Computed values

Q: What does DFT-PBE give for double perovskite Ca2InNbO6?
A: The ion-clamped dielectric constant is 4.81.

In experiments on ZrO2 (P42/nmc), the electronic permittivity is 4.9 (tetragonal, orientation average).
Q: What does BLYP give for ZrO2 (zirconia) [P42/nmc]?
A: The ion-clamped dielectric constant is 5.35.

Q: What does DFT-r2SCAN give for BaTm2ZnO5 [Pnma] (r2SCAN-D4 optimized structure)?
A: The ion-clamped dielectric constant is 4.18.

Task: estimate the revPBE+D3 result for rhombohedral potassium iodate.
Answer: ion-clamped dielectric constant 3.71

When SnS2 (P-3m1) is measured, the electronic permittivity is 7.6 (in the basal plane, infrared reflectivity).
Task: estimate the DFT-r2SCAN result for 2H-SnS2 [P-3m1] (on the r2SCAN+D4 structure).
Answer: ion-clamped dielectric constant 6.61

Q: What does DFT-r2SCAN give for aeschynite-type calcium metatantalate (r2SCAN-D4 optimized structure)?
A: The ion-clamped dielectric constant is 4.56.

Task: estimate the BLYP result for thortveitite-type manganese pyrophosphate [C2/m].
Answer: ion-clamped dielectric constant 3.39

In the lab, Mg2Sn (Fm-3m) shows an electronic permittivity of 15.5.
Q: What does HSEsol give for antifluorite magnesium stannide?
A: The ion-clamped dielectric constant is 15.4.

Experiment gives CaF2 (Fm-3m) an electronic permittivity of 2.04.
Q: What does B3LYP give for CaF2 (calcium fluoride) [Fm-3m]?
A: The ion-clamped dielectric constant is 2.10.

Q: What does revPBE give for BiCu3O2(SeO3)2Cl [Pmmn]?
A: The ion-clamped dielectric constant is 6.15.

In experiments on KZnF3 (Pm-3m), the electronic permittivity is 2.17 (single crystal, infrared reflectivity at room temperature).
Task: estimate the DFT-PBE result for perovskite KZnF3 [Pm-3m].
Answer: ion-clamped dielectric constant 2.37

In experiments on Gd2CuO4 (I4/mmm), the electronic permittivity is 5.9 (single crystal, in the basal plane, 300 K, infrared reflectance).
Q: What does PBEsol+U give for Gd2CuO4 (gadolinium cuprate) [I4/mmm] (using the r2SCAN+U-optimized structure) (remark: on the structure from r²SCAN+U)?
A: The ion-clamped dielectric constant is 6.93.

Q: What does revPBE give for Ba2ZnSi2O7 [C2/c]?
A: The ion-clamped dielectric constant is 3.10.

When GaN (P63mc) is measured, the electronic permittivity is 5.47 (from refractive index squared).
Task: estimate the r2SCAN+D3 result for GaN (gallium nitride).
Answer: ion-clamped dielectric constant 5.39

In experiments on SrTiO3 (Pm-3m), the electronic permittivity is 6.2 (square of refractive index).
Q: What does PBE0 give for cubic strontium titanate [Pm-3m]?
A: The ion-clamped dielectric constant is 5.03.

As measured, CdCr2O4 (Fd-3m) has an electronic permittivity of 4.6 (cubic spinel, single crystal, infrared reflectivity fit).
Q: What does DFT-HSE06 give for cubic spinel cadmium chromite (r2SCAN+rVV10 optimized structure) (remark: on the structure from r²SCAN+rVV10)?
A: The ion-clamped dielectric constant is 4.45.